Simulation summary

crystal; space group; case; theory; remark; result; experiment
ScHf3Pt2; Pmc21; (010) surface, 8.1 Å film; BLYP; -; near-Fermi-level density of states (DOS, window half-width ≈ 0.2 eV) 1.158 states/eV per atom; -
rhombohedral graphite (C); R-3m; Cl substituting for C, 1 in 50; HISS; doubtful; total spin magnetic moment of the cell 1 μ_B; -
wolframite-type MgMoO4; P2/c; -; LAK; -; calculated energy gap 3.09 eV; MgMoO4 (C2/m): band gap = 4.97 eV (single crystal, optical absorption edge)
intermetallic MoCr(110) surface; Pm-3m; film thickness 12.7 Å; DFT-r2SCAN; -; "mean distance to the closest neighbouring atom 2.545 Å; extent of the slab's atomic coordinates along the surface normal 10.57 Å; minimum atomic pair distance r_min 2.470 Å"; -
Mg2CdSe2Te; Cmc21; -; DFT-r2SCAN; -; CBM effective mass 0.19 m_0; -
Mo2IrRh; Pmm2; neutral Mo vacancy (site 2 of 2), 32-atom cell, from the pure elements; optPBE-vdW; doubtful: it includes the strain energy of another functional's geometry; formation enthalpy 2.57 eV; -
Sc2FeSi2 (scandium iron silicide); C2/m; (010) slab, film thickness 5.9 Å; HISS; doubtful: it includes the strain energy of another functional's geometry; surface energy γ 1.29 J m⁻²; -
HfRe3S4Te4; R3m; Hf_{i}^× center, 24-atom supercell; optB88-vdW; -; near-Fermi-level density of states (DOS, window half-width ≈ 0.4 eV) 0.408 states/eV per atom; -
intermetallic CrZn4(110) surface; I4/m; film thickness 12.6 Å; vdW-DF; -; electron work function 3.31 eV; -
Mg2O4Si; Cmc2_1; Cd_{Mg} center (4-fold site), on 1 of 20 sublattice sites; DFT (LDA); doubtful: it includes the strain energy of another functional's geometry; ΔE_sub 4.31 eV; -
AsGa8P7; P3m1; -; DFT-PBEsol; -; "calculated largest E_g near the Fermi energy 0.970 eV; calculated electronic gap between occupied and empty levels 0.970 eV"; -
intermetallic CaMgYZn; P4mm; -; PET-OMAD-S (machine-learned potential); -; "elastic modulus C44 33.94 GPa; ν_VRH 0.259; polycrystalline longitudinal elastic wave velocity v_l 4.340 km s⁻¹; polycrystalline transverse sound velocity 2.476 km s⁻¹; elastic-constant Debye temperature T_D 279.1 K"; -